Computed values

[WC] half-Heusler ScPtSb (space group No. 216): cell volume per atom = 21.2 Å³/atom
[r²SCAN] rhombohedral Ba2SrW2O9 (space group No. 166): cell volume per atom = 13.8 Å³/atom
[LDA] Ga2InAsS3 (space group Cm): cell volume per atom = 22.8 Å³/atom
[vdW-DF] orthorhombic CdMg2SeTe2 (space group No. 21): cell volume per atom = 30.6 Å³/atom
[r²SCAN] monoclinic Pd2CuZn (space group No. 12): min. optical phonon freq. at Γ (imag. as negative) = 116.9 cm⁻¹
[PBEsol] trigonal CaZn2P2 (space group No. 164), (0001) plane strained biaxially by +1.5%: calculated lowest direct band-gap energy E_dir = 0.767 eV
[vdW-DF2] orthorhombic CuAgGa4As2Te4 (space group No. 21): S-wave velocity of the polycrystalline material = 1.859 km/s, ΘD (elastic) = 197.3 K
[GFN1-xTB (tight binding)] B1 InN, uniaxial [111] strain of +0.5% (remark: without LO-TO splitting): highest-frequency Γ mode without LO–TO splitting = 256 cm⁻¹; vs measured: InN (F-43m): highest zone-centre phonon 457 cm⁻¹ (film, Raman scattering)
[GFN1-xTB (tight binding)] trigonal Zr2S3Se (space group No. 156) (remark: doubtful: it relaxed to a cell whose proportions differ from the given one's by over 8%): calculated electronic band gap = 0.04 eV
[r²SCAN] tiemannite (HgSe), uniaxial [111] strain of -1%: cell volume per atom = 29.4 Å³/atom; vs measured: unstrained HgSe (F-43m): volume 28.07 Å³/atom (diffraction)
[N12] hexagonal close-packed Ru, uniaxial [0001] strain of +1.5% (remark: without LO-TO splitting): highest-frequency Γ mode without LO–TO splitting = 237 cm⁻¹
[SCAN] tetragonal HfTiN2S (space group No. 107): calculated electronic band gap = 1.03 eV
[SCAN+rVV10] cubic Ba2AlNbO6 (space group No. 225) (remark: doubtful): hole eff. mass (directional harmonic avg.) = 1.220 m_e
[LDA] VMnAs (space group P4/nmm): magnetization M = 0.00 Bohr magnetons per atom
[LDA] rhombohedral MgCd3STe3 (space group No. 160): formation energy = -0.49 eV/atom
[HSE06+BSE] ferroelectric LiNbO3 (space group No. 161): binding energy of the lowest zero-momentum exciton = 0.861 eV, lowest optically allowed excitonic transition energy = 4.434 eV, n_BSE(589 nm) = 2.307; vs measured: refractive index 2.2 (at 1550 nm)
[HSEsol] cubic NaLaAuSb (space group No. 216): calculated electronic band gap = 0.38 eV
[PBEsol] 3C-SiC (space group No. 216), +0.75% [110]/[001] shear strain (remark: without LO-TO splitting): highest-frequency Γ mode without LO–TO splitting = 791 cm⁻¹; vs measured: unstrained SiC (3C (zinc blende), F-43m): highest zone-centre phonon 797.5 cm⁻¹ (292 K, FTIR reflectance)
[PBEsol+U] orthorhombic LuVO4 (space group No. 63) (remark: doubtful: it includes the strain energy of another functional's geometry): energy difference ΔE with respect to the I41/amd phase = 79.20 meV atom⁻¹
[r²SCAN] Cu2HgTiSSe3 (space group Cm), +3% shear strain between [001] and [010]: calculated electronic band gap = 0.31 eV
[PBEsol] tetragonal HfIrCuSn (space group No. 119) (remark: doubtful: the cell is unstable against strain in DFT): elastic modulus C11 = 255.7 GPa, elastic modulus C12 = 118.0 GPa, elastic modulus C13 = 173.7 GPa, elastic modulus C33 = 196.6 GPa, elastic modulus C44 = 83.93 GPa
[HISS] rhombohedral In3AlAs3Sb (space group No. 160): cell volume per atom = 28.1 Å³/atom
[PBEsol] rutile GeO2 (space group P42/mnm), +2% uniaxial strain along [001], other dimensions held: elastic strain energy = 5.875 meV atom⁻¹, axial stress under uniaxial loading (tensile positive) = 9.886 GPa
[LDA] orthorhombic MgCuZn3O5 (space group No. 44): cell volume per atom = 11.2 Å³/atom